PBEsol predicts that ZrRuSi (P-62m) (+3% uniaxial strain along [11-20]) (remark: doubtful: the k-mesh, or the interpolation on it, may be too coarse) has a reflectance at 589 nm of 54.64 %, a refractive index at 589 nm of 4.158 and an extinction coefficient at 589 nm of 3.172.
MACE-MPA-0 (machine-learned potential) predicts that Mn2Fe5Pt3 (P2/m, #10) has a shear modulus (Hill average) of 81.19 GPa, a Young's modulus (Hill average) of 207.7 GPa, a Poisson's ratio (Hill average) of 0.279, a longitudinal speed of sound in a polycrystal of 4.645 km/s, a transverse speed of sound in a polycrystal of 2.572 km/s and an elastic Debye temperature of 361.1 K.
r2SCAN+D3(BJ) gives TaNO2F6 (C2/m) (remark: doubtful) a hole mass (harmonic mean over directions) of 6.839 m_e.
PET-OMat-S (machine-learned potential) predicts that SmMnGe (P4/nmm, #129) has a bulk modulus of 74 GPa.
MS-B86bl predicts that Ca2Ti2As2OCl2 (I4/mmm) has a net magnetic moment of 0.15 μB per atom.
r2SCAN gives BaPtCdGa2 (I-4m2, #119) (-2.25% strain along [110], no Poisson relaxation) a mean distance to the nearest neighbour of 2.803 Å, a shortest distance from Ba to its first shell of neighbours of 3.474 Å and a longest distance from Ba to its first shell of neighbours of 3.550 Å.
r2SCAN gives Pb4STe3 (P4/mmm, #123) (uniaxial strain ε = +2% along [001]) a volume of 33.6 Å³ per atom.
MACE-MPA-0 (machine-learned potential) predicts that Bi2Si2O7 (C2/m, #12) (biaxially strained by +1% in the (001) plane) has an energy relative to the unstrained cell of 1.394 meV/atom and a mean in-plane stress, positive in tension of 1.565 GPa.
BEEF-vdW predicts that Ba3Mn2S6 (I4/mmm, #139) (non-spin-polarized) has a density of states within about 0.4 eV of the Fermi level of 1.151 states/eV per atom.
r2SCAN predicts that CoFePdNi (P2/m, #10) (remark: doubtful: the cell isn't fully relaxed) has a Poisson's ratio (Hill average) of 0.324, a longitudinal speed of sound in a polycrystal of 5.413 km/s, a transverse speed of sound in a polycrystal of 2.761 km/s and an elastic Debye temperature of 398.9 K.
BLYP predicts that TaCrW (P-4m2, #115) has a density of states within about 0.4 eV of the Fermi level of 0.964 states/eV per atom.
r2SCAN predicts that CMn2 (P-3m1, #164) has a net magnetic moment of 1.70 μB per atom.
r2SCAN gives Sr6Pt2Au (P-31m, #162) ((0001) in-plane biaxial strain of +2.4%, no out-of-plane cell relaxation) (remark: doubtful: the k-mesh, or the interpolation on it, may be too coarse) a density of states within about 0.2 eV of the Fermi level of 0.523 states/eV per atom.
LDA gives manganese diboride (MnB2) (P6/mmm, #191) (uniaxial strain ε = +1.2% along [0001]) a volume of 7.2 Å³ per atom. When unstrained MnB2 (P6/mmm) is measured, the volume is 7.92 Å³/atom (diffraction).
LDA gives a sheet of CdSnSeTe (-1% biaxial strain in its plane) (remark: doubtful: the smearing may have much effect on the result; without LO-TO splitting) a highest zone-center phonon frequency of 187 cm⁻¹.
r2SCAN+D3(BJ) predicts that FeV2S6 (C2/m, #12) has a volume of 16.9 Å³ per atom.